DFT results

| formula | method | remark | computed smallest valence-to-conduction band gap at the same k-point [eV] | experiment |
|---|---|---|---|---|
| cubic perovskite PbSnO3 | GGA-PBE | doubtful | 1.931 | PbSnO3 (Fd-3m): band gap = 2.8 eV (powder, UV-vis diffuse reflectance) |